1. MgTiSCl₃ [Pc, monoclinic]: r2SCAN+U+rVV10 cell volume per atom 21.8 Å^3/atom
2. AsSeS [Fdd2]: r2SCAN meta-GGA cell volume per atom 34.6 Å^3/atom
3. RbAuO [I4/mmm, tetragonal]: GGA-PBE cell volume per atom 25.4 Å^3/atom
4. LiPrOSe [P4/nmm, tetragonal]: GGA-PBE cell volume per atom 18.9 Å^3/atom
5. Sc2TiO5 [Cmcm]: r2SCAN meta-GGA cell volume per atom 12.5 Å^3/atom
6. Nb5W2Re2Sn [R-3m]: r2SCAN meta-GGA cell volume per atom 17.1 Å^3/atom
7. Tl₂CdGeSe₄ [I-42m, tetragonal]: r2SCAN meta-GGA cell volume per atom 27.9 Å^3/atom
8. KMo₃Se₃ [P6₃/m, hexagonal]: r2SCAN meta-GGA cell volume per atom 23.5 Å^3/atom
9. Ba₃PoO₆ [P2₁/c, monoclinic]: r2SCANh cell volume per atom 17.9 Å^3/atom
10. LaPt2B2 [Fddd]: r2SCAN meta-GGA cell volume per atom 16.0 Å^3/atom
11. K3TaSe4 [I-43m]: r2SCAN+rVV10 cell volume per atom 31.3 Å^3/atom
12. Mn₃CoGa [P2₁3, cubic]: r2SCAN meta-GGA cell volume per atom 13.3 Å^3/atom
13. BaMgI4 [I-42m]: r2SCAN+rVV10 cell volume per atom 43.6 Å^3/atom
14. K₃N (tripotassium nitride) [P4/mmm, tetragonal]: r2SCAN meta-GGA cell volume per atom 44.3 Å^3/atom [experimental value: K3N (P63/mcm): volume = 49.98 Å³/atom (diffraction)]
15. N₂S₅O₄Cl₄ [C2, monoclinic]: r2SCAN+D4 cell volume per atom 21.0 Å^3/atom
16. beta-Mg2P2O7 [C2/m]: HSE06 hybrid DFT cell volume per atom 10.7 Å^3/atom [experimental value: volume = 10.69 Å³/atom (diffraction)]
17. LuY2Ge2 [P4/mbm]: r2SCAN meta-GGA cell volume per atom 23.8 Å^3/atom
18. K₂PtBr₄ (potassium bromoplatinite) [P4/mmm, tetragonal]: r2SCAN meta-GGA cell volume per atom 34.0 Å^3/atom
19. PbV₃O₆(PO₄) [Pna2₁, orthorhombic]: r2SCAN+U cell volume per atom 14.7 Å^3/atom
20. LiMg2AlF8 [Cmm2]: r2SCAN meta-GGA cell volume per atom 10.3 Å^3/atom
21. Rb₂OsSbO₆ [Fm-3m, cubic]: r2SCAN meta-GGA cell volume per atom 12.7 Å^3/atom
22. LaZnGa [P6₃/mmc, hexagonal]: r2SCAN meta-GGA cell volume per atom 23.5 Å^3/atom
23. AgTaCl₇ [P2₁/m, monoclinic]: r2SCAN+rVV10 cell volume per atom 27.7 Å^3/atom
24. PaPtGe [P6₃mc, hexagonal]: r2SCAN meta-GGA cell volume per atom 20.5 Å^3/atom
25. SnP2S [Pmn21]: r2SCAN+rVV10 cell volume per atom 22.1 Å^3/atom
26. Ho₂O₃ (holmium sesquioxide) [P-3m1, trigonal]: r2SCAN meta-GGA cell volume per atom 13.2 Å^3/atom [experimental value: Ho2O3 (Ia-3): volume = 14.91 Å³/atom (diffraction)]
27. Ni₉Bi [P4/mmm, tetragonal]: r2SCAN meta-GGA cell volume per atom 13.3 Å^3/atom
28. CdCN₂ (cadmium carbodiimide) [R-3m, rhombohedral]: r2SCAN+rVV10 cell volume per atom 13.0 Å^3/atom [experimental value: volume = 13.10 Å³/atom (diffraction)]
29. LiBiSe₂ [R-3m, rhombohedral]: r2SCAN+rVV10 cell volume per atom 23.9 Å^3/atom
30. PbI2 [Cmce]: GGA-PBE cell volume per atom 50.6 Å^3/atom [experimental value: PbI2 (R-3m): volume = 41.84 Å³/atom (diffraction)]
31. CeAl4 [I4/mmm]: r2SCAN meta-GGA cell volume per atom 20.6 Å^3/atom
32. LiRh₆P₄ [P-6m2, hexagonal]: r2SCAN meta-GGA cell volume per atom 13.6 Å^3/atom